Relaxed structures from a DFT study of Bi on Be's site in BeO (P63mc)

They can include metastable forms and reference structures, such as a clean host or a free molecule. Learned potentials proposed many of the starting structures, and made any amorphous part.

A periodic cell (Be111BiO112, charge -3), relaxed in r2SCAN with forces of up to 0.13 eV/Å left:
224
Lattice="-1.3454 11.6517 -4.3705 -9.4179 6.991 4.3705 9.4179 -2.3303 8.741" pbc="T T T"
O -1.341 8.539 -2.717
O -2.718 10.837 -2.654
O 0.037 10.832 -2.653
O -4.081 13.199 -2.653
Be -1.341 10.102 -2.167
Be -2.763 12.385 -2.048
O 0.003 3.731 -0.915
O -1.411 5.546 -0.507
O -2.704 7.799 -0.525
O 0.005 7.789 -0.522
O -4.059 10.074 -0.517
O -1.342 10.101 -0.499
O 1.377 10.072 -0.508
O -5.415 12.421 -0.517
O -6.709 14.731 -0.528
O -2.812 12.356 -0.395
Be -1.302 3.817 -0.024
Be -2.71 6.246 0.016
Be 0.003 6.211 -0.003
Be -4.049 8.542 0.013
Be -1.344 8.548 0.009
Be 1.364 8.536 0.011
Be -2.715 10.839 0.05
Be -5.38 10.876 -0.002
Be 2.708 10.869 0.014
Be -6.736 13.196 0.013
Be -4.078 13.2 0.047
Be -8.056 15.502 0.016
Be -5.381 15.533 0.003
Be 0.032 10.837 0.051
Bi 0.01 1.555 0.284
O -6.667 8.597 1.535
O -7.997 10.902 1.534
O -5.349 10.893 1.642
O -1.342 13.199 1.63
O -4.037 3.89 1.655
O -1.359 3.938 1.719
O 1.365 3.935 1.717
O -5.391 6.219 1.661
O -2.711 6.239 1.672
O 0.006 6.232 1.668
O 2.72 6.239 1.674
O -1.339 8.543 1.663
O 1.36 8.544 1.666
O -4.029 8.55 1.659
O 4.056 8.56 1.661
O -2.682 10.854 1.69
O 0.005 10.851 1.691
O 2.687 10.88 1.659
O -9.418 13.196 1.66
O -6.719 13.207 1.661
O -4.05 13.22 1.684
O -8.062 15.504 1.674
O -5.385 15.538 1.652
Be -6.709 10.109 2.139
Be -2.683 3.108 2.202
Be 2.686 3.102 2.201
Be -4.044 5.443 2.195
Be 4.047 5.436 2.191
Be -1.356 5.467 2.194
Be 1.366 5.465 2.194
Be -5.401 7.776 2.226
Be -2.696 7.779 2.198
Be 0.01 7.771 2.188
Be 2.717 7.783 2.2
Be -4.034 10.096 2.201
Be -1.341 10.09 2.206
Be 1.358 10.098 2.204
Be 4.064 10.114 2.226
Be -8.074 12.41 2.228
Be -5.382 12.432 2.204
Be -2.68 12.435 2.166
Be -0.006 12.433 2.166
Be -9.416 14.75 2.198
Be -6.72 14.748 2.201
Be -4.048 14.764 2.194
Be -8.056 17.063 2.198
Be 1.426 0.728 2.323
Be 0.002 3.199 2.323
O 0.006 1.556 2.445
O -7.534 7.456 3.452
O 6.197 9.791 3.452
O 5.385 3.109 3.834
O -4.018 5.43 3.843
O 4.028 5.406 3.841
O -2.656 7.786 3.845
O 0.011 7.782 3.84
O 2.689 7.773 3.843
O -6.68 10.127 3.78
O -4.02 10.111 3.846
O -1.345 10.104 3.85
O 1.321 10.104 3.848
O -5.362 12.438 3.85
O -2.685 12.432 3.83
O 0.003 12.43 3.831
O -4.042 14.759 3.825
O 4.077 0.768 3.853
O -2.685 3.108 3.867
O 2.692 3.098 3.867
O -6.671 5.324 3.861
O -1.349 5.479 3.857
O 1.362 5.475 3.856
O 5.335 7.657 3.854
O -5.257 7.774 3.859
O 3.924 10.115 3.86
O -8.001 12.535 3.867
O -6.696 14.782 3.851
O 1.471 0.702 3.976
O 0.003 3.251 3.977
Be 0.002 1.549 4.212
Be -8.11 6.28 4.342
Be -6.816 8.55 4.345
Be 6.78 8.616 4.342
Be -8.108 10.809 4.344
Be 2.737 1.541 4.417
Be 5.393 1.559 4.365
Be -1.361 3.929 4.413
Be 1.368 3.926 4.413
Be 4.035 3.873 4.375
Be -5.389 6.218 4.362
Be -2.693 6.232 4.368
Be 0.008 6.23 4.371
Be 2.706 6.227 4.368
Be 5.377 6.184 4.378
Be -4.008 8.555 4.38
Be -1.329 8.553 4.37
Be 1.356 8.555 4.368
Be 4.06 8.558 4.358
Be -5.382 10.876 4.363
Be -2.692 10.886 4.367
Be -0.005 10.884 4.368
Be 2.668 10.886 4.384
Be -6.699 13.233 4.391
Be -4.028 13.209 4.375
Be -1.341 13.2 4.351
Be -5.364 15.55 4.384
O -2.669 15.463 5.902
O 5.362 1.575 6.009
O -1.365 3.904 6.049
O 1.371 3.9 6.048
O 4.042 3.883 6.021
O 6.724 3.89 6.022
O -5.371 6.209 6.03
O -2.689 6.223 6.017
O 0.006 6.221 6.018
O 2.702 6.218 6.017
O 5.38 6.19 6.031
O 4.04 8.546 6.02
O -4.012 8.557 6.027
O -1.331 8.55 6.014
O 1.348 8.55 6.014
O -5.38 10.874 6.024
O -2.691 10.873 6.016
O -0.003 10.875 6.014
O 2.668 10.882 6.032
O -4.029 13.195 6.02
O -1.342 13.171 5.999
O 1.346 13.195 6.023
O 2.708 1.561 6.054
O -6.677 8.534 6.087
Be 6.719 0.792 6.511
Be 0.003 3.091 6.511
Be -4.04 5.437 6.546
Be -2.686 7.779 6.534
Be 0.009 7.772 6.547
Be 2.707 7.777 6.529
Be -1.345 10.109 6.544
Be -1.341 14.74 6.505
Be 4.043 0.779 6.572
Be 2.708 3.107 6.564
Be 5.387 3.114 6.563
Be 8.078 3.09 6.597
Be -1.343 5.45 6.556
Be 1.354 5.447 6.555
Be 4.046 5.429 6.552
Be 6.732 5.437 6.563
Be 5.375 7.746 6.561
Be -5.355 7.766 6.561
Be -4.037 10.101 6.554
Be 1.34 10.11 6.551
Be 4.014 10.102 6.563
Be -2.689 12.426 6.554
Be 0.005 12.427 6.559
Be 2.692 12.431 6.563
Be -4.011 14.772 6.591
O 0.004 3.087 8.147
O -1.341 14.702 8.148
O 4.024 0.789 8.217
O 6.687 0.809 8.152
O 2.705 3.104 8.194
O 5.365 3.124 8.214
O -4.03 5.435 8.185
O -1.338 5.446 8.191
O 1.348 5.444 8.189
O 4.041 5.425 8.187
O -2.692 7.783 8.154
O 0.005 7.772 8.183
O 2.705 7.777 8.152
O -1.345 10.11 8.179
O 1.336 10.108 8.186
O -2.687 12.405 8.205
O 0.004 12.404 8.211
Be 6.815 -0.77 8.714
Be 2.691 1.559 8.747
Be 5.386 1.559 8.735
Be -1.333 3.857 8.684
Be 1.343 3.856 8.684
Be -2.705 6.238 8.69
Be 0.005 6.22 8.74
Be 2.716 6.233 8.689
Be -1.363 8.56 8.688
Be 1.374 8.557 8.688
Be -2.685 10.873 8.747
Be -0.003 10.867 8.75
Be -1.341 13.202 8.731
Be 4.029 3.887 8.755
O 1.333 3.81 10.273
O -2.743 6.271 10.276
O -1.41 8.574 10.275
O 0.004 6.219 10.392
Be -1.431 5.388 10.781
Be 1.44 5.386 10.781
Be 0.005 7.877 10.785
Be 2.675 3.118 10.964

A periodic cell (Be111BiO112, charge -2, atomic moments summing to 0.8 μB), relaxed in r2SCAN with forces of up to 0.19 eV/Å left:
224
Lattice="-1.3454 11.6517 -4.3705 -9.4179 6.991 4.3705 9.4179 -2.3303 8.741" pbc="T T T"
O -1.344 8.543 -2.722
O 0.031 10.84 -2.667
O -2.72 10.852 -2.68
O -4.083 13.196 -2.662
Be -1.343 10.103 -2.176
Be -2.782 12.384 -2.016
O 0.055 3.675 -0.862
O -1.398 5.524 -0.516
O -2.701 7.793 -0.533
O 0.002 7.79 -0.528
O -4.056 10.077 -0.525
O -1.346 10.105 -0.51
O 1.371 10.076 -0.517
O -5.414 12.422 -0.521
O -6.712 14.737 -0.534
O -2.81 12.361 -0.394
Be -1.299 3.811 -0.009
Be -2.704 6.238 0.007
Be -0.006 6.223 -0.008
Be -4.045 8.541 0.003
Be 1.36 8.541 0.005
Be -1.347 8.55 0.002
Be 0.027 10.841 0.046
Be -5.382 10.876 -0.002
Be -6.736 13.201 0.005
Be -8.058 15.507 0.009
Be -2.715 10.838 0.052
Be -4.082 13.204 0.052
Bi -0.077 1.537 0.259
O -6.663 8.596 1.541
O -7.999 10.908 1.541
O -5.353 10.892 1.645
O -1.343 13.202 1.63
O -5.385 15.544 1.649
O -4.039 3.89 1.651
O -1.364 3.94 1.723
O 1.34 3.907 1.667
O -5.388 6.22 1.657
O -2.708 6.239 1.664
O 0.004 6.229 1.659
O 2.711 6.23 1.666
O -1.338 8.544 1.656
O 1.357 8.544 1.659
O -4.024 8.552 1.651
O 4.048 8.557 1.658
O -2.682 10.856 1.687
O 0.002 10.854 1.685
O 2.682 10.882 1.651
O -9.417 13.199 1.655
O -6.717 13.215 1.653
O -4.05 13.222 1.685
O -8.064 15.511 1.666
Be -6.709 10.11 2.141
Be -2.69 3.112 2.202
Be 2.675 3.097 2.179
Be -4.041 5.443 2.189
Be 4.039 5.43 2.185
Be -1.36 5.47 2.196
Be 1.354 5.454 2.184
Be -5.381 7.776 2.199
Be -2.69 7.779 2.191
Be 0.008 7.771 2.185
Be 2.706 7.777 2.194
Be -4.031 10.098 2.196
Be -1.341 10.09 2.204
Be 1.35 10.099 2.199
Be 4.038 10.115 2.201
Be -8.064 12.431 2.198
Be -5.381 12.434 2.198
Be -2.681 12.436 2.167
Be -0.007 12.434 2.167
Be -9.418 14.755 2.191
Be -6.719 14.758 2.193
Be -4.048 14.769 2.195
Be -8.059 17.066 2.193
Be 1.407 0.724 2.319
Be -0.02 3.199 2.336
O -0.002 1.559 2.416
O -7.541 7.507 3.497
O 6.266 9.817 3.528
O 4.065 0.774 3.838
O 2.683 3.097 3.846
O 5.381 3.11 3.829
O -4.017 5.432 3.839
O 4.023 5.406 3.834
O 1.357 5.464 3.841
O 5.332 7.662 3.841
O -5.241 7.778 3.848
O -2.652 7.785 3.841
O 0.011 7.779 3.836
O 2.685 7.77 3.838
O -6.697 10.115 3.798
O -4.021 10.111 3.843
O -1.345 10.104 3.848
O 1.322 10.102 3.843
O 3.934 10.111 3.847
O -5.366 12.437 3.845
O -2.685 12.434 3.829
O 0 12.432 3.829
O -6.697 14.789 3.845
O -4.042 14.761 3.829
O -2.687 3.107 3.866
O -6.678 5.34 3.853
O -1.349 5.478 3.857
O -7.996 12.546 3.852
O 1.461 0.708 3.965
O 0 3.245 3.974
Be 0.003 1.553 4.234
Be -8.078 6.271 4.344
Be -6.669 8.515 4.313
Be 6.7 8.511 4.327
Be -8.056 10.949 4.313
Be 4.046 -0.777 4.374
Be 2.73 1.544 4.412
Be 5.388 1.56 4.36
Be -4.036 3.883 4.371
Be -1.364 3.93 4.417
Be 1.365 3.922 4.412
Be 4.029 3.869 4.367
Be -5.378 6.208 4.358
Be -2.689 6.233 4.37
Be 0.006 6.228 4.37
Be 2.698 6.22 4.364
Be 5.369 6.172 4.373
Be 4.038 8.55 4.358
Be -3.985 8.559 4.379
Be -1.326 8.553 4.37
Be 1.349 8.552 4.367
Be -5.378 10.877 4.362
Be -2.689 10.887 4.366
Be -0.006 10.885 4.366
Be 2.66 10.887 4.378
Be -6.69 13.249 4.384
Be -4.027 13.207 4.367
Be -1.342 13.203 4.353
Be -5.366 15.555 4.377
O -2.682 15.474 5.925
O 2.705 1.564 6.048
O 5.364 1.571 6.004
O 1.368 3.9 6.046
O 4.038 3.882 6.015
O 6.722 3.89 6.017
O -5.375 6.213 6.022
O -2.69 6.225 6.02
O 0.005 6.221 6.019
O 2.697 6.216 6.013
O 5.378 6.195 6.023
O -6.71 8.531 6.036
O -1.334 8.549 6.015
O 4.035 8.545 6.013
O -4.018 8.557 6.025
O 1.345 8.55 6.013
O -5.388 10.87 6.018
O -2.693 10.874 6.015
O -0.005 10.876 6.013
O 2.669 10.881 6.026
O -4.035 13.192 6.015
O -1.344 13.179 6.003
O 1.345 13.197 6.019
O -1.365 3.906 6.052
Be 6.717 0.792 6.517
Be 0.001 3.095 6.519
Be -4.039 5.442 6.546
Be 4.041 5.428 6.547
Be -2.687 7.778 6.542
Be 0.006 7.771 6.55
Be 2.7 7.774 6.529
Be -1.346 10.106 6.544
Be 1.337 10.109 6.548
Be -1.341 14.744 6.512
Be 4.039 0.782 6.566
Be 2.704 3.109 6.564
Be 5.384 3.113 6.556
Be 8.071 3.099 6.586
Be 1.351 5.447 6.558
Be 6.73 5.437 6.557
Be -1.343 5.452 6.561
Be 5.369 7.748 6.559
Be -5.367 7.768 6.55
Be -4.039 10.102 6.552
Be 4.007 10.099 6.564
Be -2.689 12.424 6.551
Be 0.003 12.427 6.555
Be 2.69 12.432 6.557
Be -4.027 14.751 6.562
O 4.022 0.788 8.211
O 6.68 0.802 8.156
O 0.003 3.093 8.159
O 2.702 3.105 8.195
O 5.366 3.123 8.208
O -4.032 5.442 8.188
O -1.339 5.448 8.201
O 1.347 5.445 8.195
O 4.042 5.427 8.184
O -2.693 7.782 8.167
O 0.004 7.772 8.191
O 2.704 7.777 8.154
O -1.346 10.108 8.183
O 1.336 10.11 8.184
O -2.691 12.409 8.201
O 0.002 12.41 8.207
O -1.349 14.718 8.16
Be 6.721 -0.773 8.712
Be 2.688 1.559 8.743
Be 5.379 1.564 8.731
Be -1.335 3.863 8.693
Be 1.344 3.862 8.695
Be 4.03 3.887 8.748
Be -2.703 6.236 8.7
Be 0.007 6.221 8.748
Be 2.715 6.233 8.69
Be -1.359 8.559 8.701
Be 1.372 8.559 8.688
Be -2.688 10.872 8.742
Be -0.005 10.87 8.743
Be -1.34 13.2 8.729
O 1.336 3.825 10.295
O -2.736 6.254 10.302
O -1.394 8.57 10.301
O 0.005 6.218 10.411
Be -1.426 5.387 10.798
Be 1.45 5.395 10.805
Be 0.02 7.877 10.804
Be 2.68 3.111 10.951

A periodic cell (Be111BiO112, atomic moments summing to 0.8 μB), relaxed in r2SCAN with forces of up to 0.12 eV/Å left:
224
Lattice="-1.3454 11.6517 -4.3705 -9.4179 6.991 4.3705 9.4179 -2.3303 8.741" pbc="T T T"
O -1.343 8.554 -2.722
O -2.691 10.894 -2.722
O 0.012 10.884 -2.718
O -4.046 13.19 -2.696
Be -1.338 10.108 -2.185
Be -2.762 12.396 -2.003
O 0.056 3.601 -0.738
O -1.388 5.53 -0.531
O -2.696 7.796 -0.534
O 0.004 7.796 -0.532
O -4.038 10.093 -0.533
O -1.343 10.111 -0.526
O 1.356 10.094 -0.531
O -5.389 12.422 -0.525
O -6.703 14.733 -0.534
O -2.756 12.388 -0.406
Be -1.373 3.991 -0.017
Be -2.712 6.257 0.007
Be 0.005 6.255 -0.003
Be -4.038 8.55 0
Be -1.343 8.558 0.003
Be 1.359 8.553 0.003
Be -5.375 10.875 0.002
Be 0.016 10.851 0.046
Be -6.721 13.197 0.001
Be -1.34 13.2 0.003
Be -8.044 15.489 0.006
Be -9.322 17.796 -0.035
Bi -0.11 1.628 0.103
Be -2.7 10.848 0.052
Be -4.063 13.206 0.053
O -4.019 8.548 1.649
O -6.677 8.569 1.591
O -8.02 10.909 1.587
O 2.68 10.879 1.649
O -6.712 13.22 1.65
O -4.026 3.881 1.652
O -1.333 3.907 1.678
O 1.329 3.878 1.651
O -5.376 6.212 1.655
O -2.692 6.227 1.66
O 0.007 6.222 1.654
O 2.701 6.217 1.663
O -1.335 8.545 1.656
O 1.353 8.544 1.656
O 4.041 8.546 1.658
O -5.363 10.882 1.653
O -2.684 10.859 1.685
O 0.001 10.859 1.681
O -9.415 13.21 1.654
O -4.043 13.215 1.685
O -1.341 13.201 1.666
O -8.064 15.527 1.659
O -5.377 15.542 1.651
O -0.003 1.557 2.243
Be -2.684 3.107 2.196
Be 2.685 3.092 2.187
Be -4.027 5.436 2.189
Be 4.034 5.42 2.189
Be -1.346 5.462 2.199
Be 1.35 5.45 2.193
Be -5.353 7.768 2.185
Be -2.68 7.776 2.192
Be 0.008 7.773 2.19
Be 2.693 7.769 2.193
Be -6.709 10.103 2.158
Be -4.03 10.095 2.198
Be -1.341 10.09 2.209
Be 1.345 10.095 2.199
Be 4.014 10.101 2.184
Be -5.378 12.431 2.198
Be -2.686 12.427 2.193
Be 0.004 12.425 2.193
Be -8.051 12.46 2.179
Be -9.414 14.768 2.188
Be -6.714 14.767 2.192
Be -4.043 14.764 2.202
Be -8.06 17.082 2.187
Be 1.403 0.743 2.331
Be -0.006 3.187 2.371
O -7.645 7.518 3.616
O 6.337 9.803 3.631
O 4.051 0.777 3.838
O 2.681 3.093 3.846
O 5.381 3.104 3.835
O -6.662 5.337 3.839
O -4.008 5.426 3.838
O 1.351 5.442 3.844
O 4.02 5.4 3.838
O -1.341 5.452 3.85
O 5.319 7.656 3.833
O -5.263 7.764 3.839
O -2.655 7.773 3.843
O 0.008 7.767 3.841
O 2.677 7.758 3.84
O -6.725 10.097 3.822
O -4.027 10.102 3.845
O 1.325 10.095 3.845
O 3.945 10.095 3.838
O -5.373 12.428 3.845
O -2.685 12.425 3.843
O 0.002 12.425 3.842
O -8.008 12.545 3.839
O -6.701 14.79 3.842
O -4.041 14.755 3.838
O -2.676 3.102 3.853
O -1.345 10.095 3.852
O 1.413 0.736 3.95
O 0.003 3.185 3.968
Be 6.644 8.413 4.339
Be -6.623 8.496 4.337
Be -8.003 11.019 4.341
Be -2.685 15.511 4.34
Be 4.04 -0.774 4.371
Be 2.718 1.547 4.415
Be 5.386 1.556 4.366
Be -4.024 3.878 4.373
Be -1.359 3.913 4.425
Be 1.366 3.907 4.424
Be 4.03 3.865 4.372
Be -5.348 6.196 4.361
Be -2.679 6.222 4.376
Be 0.005 6.218 4.38
Be 2.692 6.208 4.373
Be 5.359 6.156 4.373
Be -3.985 8.549 4.378
Be -1.327 8.544 4.38
Be 1.342 8.543 4.375
Be 4.013 8.527 4.363
Be -5.373 10.87 4.37
Be -2.687 10.876 4.376
Be -0.006 10.875 4.375
Be 2.653 10.876 4.378
Be 5.287 10.852 4.352
Be -4.029 13.197 4.371
Be -1.34 13.197 4.368
Be 1.347 13.201 4.372
Be -6.687 13.256 4.382
Be -5.368 15.552 4.375
O 6.693 -0.76 5.974
O 2.704 1.558 6.049
O 5.375 1.563 6.015
O 4.039 3.881 6.021
O 6.722 3.896 6.016
O -5.375 6.213 6.018
O -2.685 6.22 6.028
O 0.006 6.215 6.032
O 2.695 6.212 6.024
O 5.382 6.208 6.023
O -6.73 8.528 6.024
O -4.025 8.547 6.027
O -1.335 8.543 6.029
O 1.347 8.543 6.024
O 4.039 8.542 6.015
O -5.391 10.861 6.02
O -2.692 10.868 6.024
O 0 10.871 6.022
O 2.686 10.871 6.026
O -4.041 13.179 6.017
O -1.341 13.185 6.02
O 1.356 13.188 6.019
O -2.691 15.476 5.96
O -1.355 3.897 6.057
O 1.365 3.894 6.056
Be 6.718 0.788 6.527
Be 2.697 7.767 6.544
Be -4.047 14.723 6.546
Be -1.339 14.74 6.527
Be 4.04 0.778 6.566
Be 0.005 3.102 6.552
Be 2.705 3.106 6.572
Be 5.382 3.113 6.556
Be 8.062 3.133 6.554
Be -4.031 5.44 6.552
Be -1.341 5.447 6.571
Be 1.351 5.444 6.572
Be 4.041 5.43 6.555
Be 6.727 5.446 6.557
Be -5.367 7.764 6.556
Be -2.685 7.773 6.552
Be 0.006 7.766 6.561
Be 5.375 7.76 6.557
Be -4.036 10.095 6.557
Be -1.343 10.1 6.553
Be 1.343 10.1 6.553
Be 4.02 10.091 6.565
Be -2.688 12.418 6.555
Be 0.007 12.42 6.555
Be 2.699 12.42 6.558
O 4.033 0.778 8.213
O 6.708 0.795 8.178
O 0.005 3.094 8.188
O 2.702 3.102 8.207
O 5.377 3.119 8.21
O -4.032 5.444 8.198
O -1.337 5.443 8.223
O 1.347 5.443 8.221
O 4.044 5.433 8.197
O -2.69 7.775 8.19
O 0.007 7.765 8.217
O 2.705 7.773 8.181
O -1.344 10.103 8.197
O 1.346 10.105 8.196
O -2.688 12.415 8.207
O 0.006 12.416 8.209
O -1.34 14.753 8.192
Be 5.373 1.564 8.737
Be 1.349 3.862 8.715
Be 4.035 3.886 8.744
Be -2.701 6.229 8.719
Be 2.713 6.225 8.714
Be -1.355 8.556 8.715
Be 1.371 8.557 8.707
Be -2.69 10.871 8.738
Be 0 10.87 8.739
Be -1.337 13.194 8.736
Be 0.006 6.216 8.759
O 1.35 3.83 10.332
O -1.372 8.574 10.342
O 0.001 6.218 10.466
Be -1.436 5.363 10.817
Be 1.456 5.374 10.843
Be 0.02 7.89 10.818
Be 2.706 3.083 10.925

A periodic cell (Be111BiO112, charge +2, atomic moments summing to 0.8 μB), relaxed in r2SCAN:
224
Lattice="-1.3454 11.6517 -4.3705 -9.4179 6.991 4.3705 9.4179 -2.3303 8.741" pbc="T T T"
O -1.345 8.559 -2.724
O -2.693 10.89 -2.725
O 0.005 10.889 -2.726
O -4.023 13.197 -2.724
Be -1.344 10.094 -2.169
Be -2.78 12.376 -2.039
O 0.002 3.506 -0.665
O -1.378 5.522 -0.54
O -2.696 7.795 -0.538
O 0.002 7.796 -0.536
O -4.036 10.102 -0.534
O -1.345 10.112 -0.529
O 1.347 10.103 -0.534
O -5.377 12.426 -0.533
O -2.718 12.412 -0.455
O -6.705 14.74 -0.538
Bi 0.005 1.554 -0.03
Be -1.427 4.041 0.009
Be -2.715 6.264 0.003
Be 0.002 6.267 0.001
Be -4.034 8.553 -0.002
Be -1.345 8.557 0.005
Be 1.353 8.556 0.005
Be -5.375 10.878 0.002
Be -2.695 10.856 0.044
Be 0.006 10.856 0.044
Be -6.719 13.202 -0.003
Be -4.053 13.209 0.043
Be -8.042 15.488 0.002
Be -9.323 17.715 0.007
Be -1.343 13.204 0.053
O -4.021 3.878 1.649
O -1.329 3.883 1.648
O 1.333 3.881 1.649
O -4.018 8.549 1.647
O -6.687 8.557 1.614
O -8.043 10.903 1.614
O 2.675 10.879 1.647
O -9.417 13.215 1.649
O -6.714 13.217 1.646
O -5.376 15.539 1.649
O -5.371 6.21 1.652
O -2.687 6.221 1.654
O 0.003 6.22 1.651
O 2.692 6.217 1.657
O -1.339 8.547 1.653
O 1.347 8.547 1.654
O 4.033 8.546 1.654
O -5.373 10.879 1.655
O -2.688 10.868 1.674
O -0.004 10.868 1.673
O -4.039 13.21 1.673
O -1.344 13.205 1.675
O -8.066 15.535 1.652
O 0.001 1.555 2.044
Be -2.692 3.11 2.204
Be 2.697 3.107 2.204
Be -4.022 5.436 2.188
Be 4.031 5.428 2.189
Be -1.344 5.469 2.201
Be 1.349 5.467 2.201
Be -5.334 7.763 2.17
Be -2.675 7.776 2.191
Be 0.003 7.778 2.193
Be 2.683 7.77 2.191
Be -6.709 10.109 2.158
Be -4.029 10.098 2.195
Be -1.345 10.094 2.207
Be 1.336 10.096 2.197
Be 3.994 10.096 2.171
Be -5.379 12.434 2.193
Be -2.691 12.426 2.203
Be 0.003 12.425 2.203
Be -8.054 12.472 2.169
Be -9.414 14.771 2.186
Be -6.714 14.767 2.187
Be -4.041 14.761 2.198
Be -8.046 17.074 2.197
Be 1.439 0.723 2.332
Be 0.002 3.214 2.334
O -7.726 7.57 3.705
O 6.387 9.903 3.706
O 4.04 0.781 3.838
O -2.676 3.1 3.844
O 2.682 3.098 3.844
O 5.379 3.107 3.836
O -6.669 5.365 3.83
O -4.01 5.426 3.836
O -1.338 5.437 3.843
O 1.345 5.434 3.844
O 4.02 5.413 3.837
O 5.33 7.697 3.83
O -5.29 7.758 3.831
O -2.663 7.768 3.84
O 0.003 7.764 3.842
O 2.674 7.757 3.84
O -6.75 10.085 3.835
O -4.037 10.098 3.843
O -1.35 10.096 3.85
O 1.322 10.095 3.844
O 3.95 10.089 3.831
O -5.383 12.427 3.842
O -2.691 12.427 3.846
O 0.002 12.427 3.846
O -8.036 12.514 3.831
O -6.714 14.783 3.837
O -4.041 14.756 3.839
O 1.377 0.759 3.916
O 0.003 3.141 3.919
Be -2.692 15.51 4.343
Be 4.034 -0.773 4.372
Be 2.712 1.557 4.414
Be 5.382 1.56 4.368
Be -4.025 3.877 4.373
Be -1.356 3.901 4.416
Be 1.362 3.898 4.417
Be 4.033 3.873 4.376
Be -5.335 6.19 4.369
Be -2.676 6.217 4.375
Be 0.004 6.218 4.38
Be 2.686 6.208 4.376
Be 5.355 6.167 4.371
Be 6.638 8.395 4.378
Be -6.548 8.54 4.379
Be -3.979 8.548 4.376
Be -1.331 8.546 4.378
Be 1.335 8.542 4.375
Be 3.997 8.522 4.368
Be -5.361 10.885 4.377
Be -2.688 10.876 4.378
Be -0.012 10.874 4.377
Be 2.638 10.875 4.376
Be 5.208 10.873 4.379
Be -7.987 11.033 4.381
Be -4.033 13.199 4.371
Be -1.344 13.196 4.372
Be 1.346 13.2 4.371
Be -6.697 13.253 4.377
Be -5.377 15.547 4.369
O 6.692 -0.763 5.985
O 2.697 1.557 6.044
O 5.38 1.558 6.024
O -1.35 3.892 6.048
O 1.355 3.891 6.049
O 4.037 3.882 6.023
O 6.719 3.9 6.014
O -5.375 6.214 6.018
O -2.684 6.216 6.027
O 0.003 6.214 6.035
O 2.69 6.212 6.028
O 5.378 6.215 6.02
O -6.736 8.533 6.017
O -4.03 8.545 6.023
O -1.338 8.544 6.03
O 1.344 8.543 6.028
O 4.036 8.544 6.016
O -5.393 10.864 6.021
O -2.695 10.872 6.025
O -0.001 10.874 6.025
O 2.69 10.87 6.023
O -4.044 13.188 6.019
O -1.345 13.199 6.027
O 1.357 13.189 6.019
O -2.699 15.499 5.988
Be 6.714 0.788 6.527
Be 8.057 3.151 6.538
Be 2.688 7.766 6.548
Be -4.063 14.724 6.54
Be -1.344 14.74 6.528
Be 4.035 0.777 6.562
Be 0.002 3.107 6.564
Be 2.701 3.107 6.569
Be 5.379 3.114 6.553
Be -4.027 5.435 6.553
Be -1.343 5.443 6.564
Be 1.349 5.442 6.564
Be 4.036 5.431 6.554
Be 6.722 5.448 6.555
Be -5.351 7.758 6.567
Be -2.684 7.771 6.551
Be 0.002 7.769 6.555
Be 5.359 7.752 6.566
Be -4.033 10.097 6.559
Be -1.345 10.102 6.551
Be 1.339 10.099 6.553
Be 4.012 10.086 6.566
Be -2.693 12.42 6.553
Be 0.004 12.42 6.553
Be 2.699 12.418 6.556
O 4.041 0.775 8.211
O 6.753 0.766 8.206
O 0.002 3.1 8.204
O 2.701 3.103 8.209
O 5.385 3.11 8.208
O -4.038 5.443 8.199
O -1.34 5.443 8.233
O 1.345 5.442 8.233
O 4.044 5.435 8.2
O -2.695 7.776 8.195
O 0.003 7.766 8.229
O 2.702 7.774 8.194
O -1.346 10.107 8.2
O 1.347 10.106 8.2
O -2.692 12.43 8.206
O 0.004 12.429 8.208
O -1.343 14.785 8.206
Be 5.364 1.567 8.744
Be 1.351 3.858 8.713
Be 4.039 3.884 8.738
Be -2.712 6.231 8.71
Be 0.003 6.217 8.707
Be 2.718 6.226 8.71
Be -1.363 8.564 8.707
Be 1.369 8.562 8.708
Be -2.695 10.877 8.734
Be 0 10.876 8.733
Be -1.344 13.181 8.74
O 1.358 3.847 10.358
O -1.37 8.574 10.355
O 0.003 6.216 10.511
Be -1.453 5.376 10.781
Be 1.458 5.375 10.78
Be 0.002 7.896 10.78
Be 2.721 3.071 10.91
